DFT results

Q: What does r2SCAN give for CuP2O6 (C2/c)?
A: The nearest-neighbour P–O distance is 1.49 Å and the nearest-neighbour Cu–O distance is 1.91 Å.

Task: estimate the r2SCAN+rVV10 result for TlLa5Te4 (I4/m).
Answer: wavelength of the reflectance dip 480 nm and R_min at the reflectivity dip 19 %

Task: estimate the r2SCAN result for Na2Li5Sn4 (R-3m).
Answer: volume 23.2 Å³ per atom
In experiments on it, the volume is 21.01 Å³/atom (diffraction).

Task: estimate the r2SCAN+rVV10 result for GdInI6 (C2).
Answer: me* at 4° from the (100) plane normal 1.0 m0, conduction-band effective mass along b 1.7 m0 and electron mass 4° off the c-axis 2.5 m0

Q: What does r2SCAN shifted to the HSE06 gap give for Eu2H5Ir (I4mm)?
A: The computed absorption edge offset above Eg is 0.17 eV, the direct-transition absorption onset at α = 10 × 10⁴ cm⁻¹ is 1.12 eV, the α_dir(589 nm) is 30 per μm and the maximum theoretical PV efficiency for a 0.5-micrometer-thick absorber (direct absorption only) is 25.4 %.

Task: estimate the HSE06 result for CsCrCl3 (C2/c).
Answer: computed electronic band gap 3.23 eV

Task: estimate the r2SCAN result for Ga2LaY (Amm2).
Answer: elastic constant C44 29.5 GPa, elastic constant C55 27.8 GPa and elastic constant C66 61.8 GPa

Task: estimate the r2SCAN result for CuHf4Ru (P4/mmm).
Answer: ΔHf -0.32 eV atom⁻¹

Task: estimate the r2SCAN+rVV10 result for MgSe2Zn (R3m).
Answer: electron effective mass in the ab plane 0.15 m0 and electron effective mass along c 0.21 m0

Task: estimate the r2SCAN+rVV10 result for Hg2InRbTe4 (I222).
Answer: b-axis hole mass mh,b 1.6 m0, c-axis hole effective mass 1.7 m0 and a-axis hole effective mass 2.1 m0

Task: estimate the r2SCAN+rVV10 result for Ba4InO (Cmcm).
Answer: Ba 5d projected DOS at the Fermi level (states/eV per Ba atom) 0.18, In 5s projected DOS at the Fermi level (states/eV per In atom) 0.004, In 5p projected DOS at the Fermi level (states/eV per In atom) 0.36 and O 2p projected DOS at the Fermi level (states/eV per O atom) 0.005

Q: What does r2SCAN give for AuO4Pd2 (I41/a)?
A: The imaginary part of the dielectric constant due to interband transitions at 0.5 eV is 15, the imaginary part of the dielectric constant due to interband transitions at 0.75 eV is 12, the imaginary part of the dielectric constant due to interband transitions at 1 eV is 7.5, the imaginary part of the dielectric constant due to interband transitions at 1.25 eV is 3.5, the imaginary part of the dielectric constant due to interband transitions at 1.5 eV is 6.1 and the imaginary part of the dielectric constant due to interband transitions at 2 eV is 9.3.

Q: What does r2SCAN+rVV10 give for C32H24N2O2 (P-1)?
A: The N 2p electron count per atom (filled states) is 3.6 and the DOS-weighted average of E − E_VBM over occupied N 2p states is -3.83 eV.

Task: estimate the r2SCAN+rVV10 result for HoNa3Pr2Se6 (C2/m).
Answer: electron mass parallel to the a-axis 0.45 m0, conduction-band effective mass along b 0.45 m0 and effective mass of electrons along the ab-plane normal 0.63 m0

Q: What does r2SCAN give for Al2Au4Sr (I4/mmm)?
A: The magnitude of the Al quadrupole coupling constant is 1.51 MHz and the maximum aluminum nuclear quadrupole resonance (NQR) frequency is 0.452 MHz.

Q: What does r2SCAN give for Na4Np3S8Zr (R-3m)?
A: The volume is 22.9 Å³ per atom.

Task: estimate the r2SCAN result for RhScZn (P-62m).
Answer: Sc 3d electron count per atom (filled states) 1.9, occupied Sc 3d band center relative to the Fermi level -2.32 eV, Rh 4d electron count per atom (filled states) 8.6, occupied Rh 4d band center relative to the Fermi level -2.65 eV, Zn 3d electron count per atom (filled states) 10 and occupied Zn 3d band center relative to the Fermi level -7.41 eV

Task: estimate the r2SCAN result for GdO4Ru (P-1).
Answer: K0 165 GPa

Q: What does r2SCAN give for Y4GaSe3 (Cmmm)?
A: The imaginary part of the dielectric constant due to interband transitions at 0.5 eV is 12, the imaginary part of the dielectric constant due to interband transitions at 0.75 eV is 14, the imaginary part of the dielectric constant due to interband transitions at 1 eV is 15, the imaginary part of the dielectric constant due to interband transitions at 1.25 eV is 14, the imaginary part of the dielectric constant due to interband transitions at 1.5 eV is 11 and the imaginary part of the dielectric constant due to interband transitions at 2 eV is 7.9.

Q: What does r2SCAN give for MgPt2V (P4/mmm)?
A: The Neel temperature is 108 K, the TMF is 201 K, the paramagnetic Curie temperature θp is -667 K, the energy span of the magnon dispersion is 242 meV and the maximum magnon velocity is 81 km/s.

Q: What does r2SCAN+U shifted to the HSE06 gap give for CoO8P2SrZn (P-1)?
A: The direct-transition absorption onset at α = 1 × 10⁴ cm⁻¹ is 4.73 eV, the computed absorption edge offset above Eg is 0.02 eV, the direct-transition absorption onset at α = 10 × 10⁴ cm⁻¹ is 6.92 eV, the α_dir(589 nm) is 0.00 per μm and the maximum theoretical PV efficiency for a 0.5-micrometer-thick absorber (direct absorption only) is 0.0 %.

Task: estimate the r2SCAN+U+rVV10 result for Br2Cu3O6Te2 (C2/m).
Answer: energy above the convex hull 12 meV atom⁻¹, D_calc 5.17 g/cm3 and formation energy with SOC -0.889 eV atom⁻¹

Task: estimate the r2SCAN result for LaAg3In2 (C2/m).
Answer: reflectivity for light of wavelength 450 nm 58 %, reflectivity for light of wavelength 550 nm 62 %, reflectivity for light of wavelength 633 nm 64 % and reflectivity for light of wavelength 650 nm 64 %

Task: estimate the r2SCAN result for EuPd2Si2 (I4/mmm).
Answer: volume 17.8 Å³ per atom

Q: What does r2SCAN give for chromium(III) sulfide (P-3)?
A: The net magnetization is 0.30 μB/atom.

Task: estimate the r2SCAN+rVV10 result for Bi2CuMnSe5 (Cmc21).
Answer: ΔHf -0.43 eV atom⁻¹

Task: estimate the r2SCAN result for Ba2RhAu (Amm2).
Answer: ΔHf -0.47 eV atom⁻¹

Q: What does r2SCAN give for Ga5RhSc2 (I4/mmm)?
A: The Sc 3d electron count per atom (filled states) is 2.0, the occupied Sc 3d band center relative to the Fermi level is -2.32 eV, the Rh 4d electron count per atom (filled states) is 8.4, the occupied Rh 4d band center relative to the Fermi level is -2.44 eV, the Ga 4s electron count per atom (filled states) is 1.1 and the occupied Ga 4s band center relative to the Fermi level is -6.58 eV.

Task: estimate the r2SCAN result for Ca2Rh5GeSi2 (P4/mbm).
Answer: ρλ product along the least favorable axis 55.8 ×10⁻¹⁶ Ω m²

Task: estimate the r2SCAN result for BiKLi6O6 (R-3m).
Answer: linear pressure coefficient of Eg 56.3 meV/GPa, computed volume deformation potential of the band gap aV -5.04 eV, computed slope of the minimum direct gap vs. ln(V/V0) -5.04 eV and modulus of hydrostatic compression 89.5 GPa

Q: What does r2SCAN+rVV10 give for C12H16F6N2O4V2 (P-1)?
A: The nearest-neighbour H–O distance is 0.98 Å, the nearest-neighbour N–H distance is 1.05 Å, the nearest-neighbour H–C distance is 1.08 Å, the shortest C–C distance is 1.35 Å, the nearest-neighbour H–F distance is 1.60 Å and the nearest-neighbour V–O distance is 1.60 Å.

Q: What does r2SCAN+U give for Mg3ZnV8O16 (C2)?
A: The average Bader charge of Mg is 1.75 e, the average Bader charge of Zn is 1.33 e, the average Bader charge of V is 1.93 e and the average Bader charge of O is -1.38 e.